Simulation summary

compound & space group & system & experiment & method & remark & result \\
\hline
Ge$_4$Si$_3$Ti & Pm, #6 & - & - & r2SCAN meta-GGA & - & average nearest-neighbor distance at the 4-coordinate Ti site 2.540 angstrom \\
TaWRu3 & Cmcm & - & - & r2SCAN meta-GGA & without LO-TO splitting & highest Γ-point phonon frequency 255 1/cm \\
Ti$_2$MnB$_6$ (titanium manganese boride) & R-3m, #166 & - & - & HSE06 hybrid DFT & - & formation enthalpy -0.74 eV per atom \\
Cu$_2$Zn$_3$ intermetallic & R-3m, #166 & - & - & WC & - & electronic DOS in a window of about ±0.2 eV centered on the Fermi energy 0.207 states/eV per atom \\
K$_2$SO$_4$ (potassium sulfate) & I4/mmm, #139 & - & K2SO4 (Pnma): volume 15.17 Å³/atom (50 K, diffraction) & r2SCAN meta-GGA & - & V/N 12.6 A^3/atom \\
TaRhZn$_2$ intermetallic & P4mm, #99 & - & - & PET-OMat-S (machine-learned potential) & - & V/N 15.3 A^3/atom \\
half-Heusler GaPtTa & - & - & - & PET-OMAD-S (machine-learned potential) & - & V/N 18.0 A^3/atom \\
ZnNi2Ga & P4/mmm & - & - & HSE06 hybrid DFT & doubtful: it relaxed to a cell whose proportions differ from the given one's by over 8% & theoretical band gap 0.00 eV \\
CaO$_6$PbSrZr & R3, #146 & - & - & r2SCAN meta-GGA & - & compression modulus 138 GPa \\
BeTe (beryllium telluride) & P4$_2$/mnm, #136 & external pressure of 2 GPa & BeTe (F-43m) at ambient pressure: smallest direct gap 4.1 eV (298 K) & RS-DDH & - & theoretical smallest direct gap 2.948 eV \\
Re4S4Te3Se & R3m & +1% biaxial strain in the (0001) plane, other dimensions held & - & PET-OMat-S (machine-learned potential) & - & strain-induced change in total energy 2.609 meV atom⁻¹; ⟨σ$_∥$⟩ (tension positive) 1.867 GPa \\
Cl$_2$PdS$_2$ & C2/m, #12 & - & - & HISS & - & theoretical band gap 0.35 eV \\
Ti4Pt4SnSi3 & I-42m & - & - & r2SCAN meta-GGA & - & V/N 17.5 A^3/atom \\
CaPtN (calcium platinum nitride) & P4/mmm, #123 & - & - & PET-MAD-S 1.6 (machine-learned potential) & without LO-TO splitting & highest Γ-point phonon frequency 829 1/cm \\
Ta5Mo & P4/mmm & - & - & MACE-MPA-0 (machine-learned potential) & - & arithmetic mean of the Voigt and Reuss shear moduli 46.85 GPa; E$_{Hill}$ 131.2 GPa; stiffness matrix element C11 315.1 GPa; stiffness matrix element C12 182.1 GPa; stiffness matrix element C13 173.1 GPa; stiffness matrix element C33 290.3 GPa \\
ordered Cs$_{0.5}$K$_{1.5}$S & P-4m2, #115 & - & - & GAM & - & electron effective mass 0.36 m₀ \\